Within PBE+rVV10L, wurtzite SiC is found to have a ΔHf of -0.27 eV atom⁻¹. As measured, SiC (phase not stated) has a formation enthalpy of -15 kcal/mol, or -0.325 eV/atom (298 K).

ordered Mg₀.₆Zn₀.₄O (space group R-3m) (-1.5% uniaxial strain along [0001]) was studied in MACE-MPA-0+D3(BJ) (machine-learned potential), where its strain energy equals 1.889 meV per atom and its uniaxial stress (tension positive) equals -4.145 GPa.

Within HSE06, a nanosheet of ordered SnS₁.₂₅Se₀.₇₅ (remark: doubtful) is found to have an E_vac − E_CBM of 4.95 eV.

Within GW (G0W0@PBE), GeSnO3 (space group Amm2) is found to have a calculated energy gap of 2.27 eV.

rutile GeO2 (space group P42/mnm) (+0.5% biaxial strain in the (001) plane) was studied in HSE06@PBE, where its calculated energy gap equals 3.37 eV. As measured, unstrained GeO2 (rutile, P42/mnm) has a band gap of 4.6 eV (single crystal, spectroscopic ellipsometry).

pyrite-type PtBi2 (space group Pa-3) was studied in PBE, where its mean density of states in a window of roughly ±0.4 eV centred on EF equals 0.383 states/eV per atom.

Within r2SCAN, a sheet of NiI2 is found to have a maximum local spin moment of 1.453 μ_B.

Si₄Sb₃Br₃ (space group P2₁/m) (on the lattice of Ge4Sb3Br3) was studied in HSE06, where its calculated energy gap equals 0.00 eV.